MgZnSSe (Pmm2), at 1 GPa by DD-r²SCANH -> calculated min. direct gap 3.837 eV
N3WY (Pmc21) by DFT-HSE06 -> calculated min. direct gap 3.026 eV
Be7PbS5Se3 (P3m1) by r²SCAN0+SOC -> calculated min. direct gap 1.756 eV
AlGa5N6 (Cmmm), -1% (001) biaxial strain by DFT-r2SCAN -> calculated min. direct gap 2.139 eV
BHS (P21/m), in the unit cell of BSF by DD-PBE0 -> calculated min. direct gap 5.868 eV
AgCu2PS4 (Pmn21), +1.6% (001) biaxial strain by GLLB-SC -> calculated min. direct gap 2.602 eV
CdSe2Te4Zn5 (P3m1) by DFT-r2SCAN -> calculated min. direct gap 1.146 eV
NbPRu (F-43m) by DFT-HSE06 -> calculated min. direct gap 2.501 eV
AlAs4Ga2In (Amm2), [100] axis strained uniaxially by -1% by DSH -> calculated min. direct gap 1.381 eV
Cd2S3SeZn2 (R3m) by DFT (LDA) -> calculated min. direct gap 1.049 eV
AgBrI2K2 (Immm) by DFT-HSE06 -> calculated min. direct gap 3.492 eV
ClCsF6 (R-3m), [11-20] axis strained uniaxially by +2% by SCAN+rVV10 -> calculated min. direct gap 3.579 eV
NaSe4TeTl (Cm) by DFT-PBEsol -> calculated min. direct gap 0.586 eV
Al6P3As2Sb (P3m1), on the lattice of Ga6P3As2Sb by SCAN0 -> calculated min. direct gap 2.112 eV
Ag4TiTe3S (Cm) by DFT-r2SCAN -> calculated min. direct gap 1.334 eV
Cd2O3Zn (Cc) by DFT-HSE06 -> calculated min. direct gap 1.276 eV
In4Al2AsPSb4 (C2) by DFT (LDA) (remark: doubtful: the gap is so narrow that the bands may be crossed or inverted) -> calculated min. direct gap 0.117 eV
ScSeF (C2/m) by DFT-r2SCAN -> calculated min. direct gap 1.996 eV
CdSnTe4Zn2 (I-4), [001] axis strained uniaxially by +0.75% by r²SCAN+D3(BJ)-ATM -> calculated min. direct gap 1.491 eV
As2Fr2Ga2O (C2/m) by r²SCANh -> calculated min. direct gap 1.750 eV
tetragonal lead(II) titanate (P4mm), applied [100]–[001] shear of +1.2% by DFT-HSE06 -> calculated min. direct gap 3.881 eV
H2HfSe (R3m) by DFT-HSE06 -> calculated min. direct gap 1.304 eV
Mg3Zn2S3Se2 (R3m), at 1 GPa by CAM-B3LYP -> calculated min. direct gap 5.863 eV
HgZnSTe (I212121), -0.75% uniaxial strain along [001] by DFT-HSE06 -> calculated min. direct gap 1.207 eV
rock-salt aluminium nitride, [111] axis strained uniaxially by +1.6% by GLLB-SC -> calculated min. direct gap 7.692 eV; vs experiment: AlN (F-43m): smallest direct gap 5.93 eV (film, spectroscopic ellipsometry)
AlIn3P3Sb (Pmm2) by DFT-HSE06 -> calculated min. direct gap 1.202 eV
O5Sb2Si (Cmc21) by EV93 -> calculated min. direct gap 3.114 eV
NSbTe (P21/c), +3% (001) biaxial strain by DD-RSH-CAM+SOC -> calculated min. direct gap 1.456 eV
InAlN2 (P3m1) by DFT-HSE06 -> calculated min. direct gap 2.095 eV; vs experiment: Al0.5In0.5N (alloy, wurtzite, P63mc): optical gap 2.56 eV (film, sputtered on sapphire, degenerate n-type 10^20-10^21 cm-3, Burstein-Moss shifted)
As2BaNiTi (I-4m2) by r²SCAN-L (remark: doubtful: the gap is so narrow that the bands may be crossed or inverted) -> calculated min. direct gap 0.119 eV
AsNa2S4Sc (P2/m) by DFT-HSE06 -> calculated min. direct gap 2.430 eV, directionally averaged hole effective mass (harmonic mean) 0.435 m0, Hill-averaged shear modulus G_H 36.41 GPa, Hill Young's modulus E_H 89.52 GPa, ν_H 0.229, isotropic aggregate V_P 5.839 km/s
cinnabar-type mercury(II) telluride, -2% (11-20) biaxial strain by DD-r²SCANH -> calculated min. direct gap 1.226 eV; vs experiment: unstrained HgTe (F-43m): band gap 0.0 eV (300 K)